According to PBEsol, BaSnP2O8 (C2/m) has a mean distance from the Sn site to its 6 nearest neighbours of 2.044 Å. According to PBE, ordered Sn₂.₅Ge₀.₅C₂ (Imm2) (remark: doubtful) has a density of states within about 0.2 eV of the Fermi level of 0.090 states/eV per atom. At the SevenNet-l3i5 (machine-learned potential) level, RuCoNi₂B₄ (Pm) shows a bulk modulus of 276 GPa. According to MACE-MPA-0+D3(BJ) (machine-learned potential), GeHfO₄ (Cmmm) has a volume of 11.0 Å³/atom. Measurements on GeHfO4 (I41/a) find a volume of 10.34 Å³/atom (diffraction).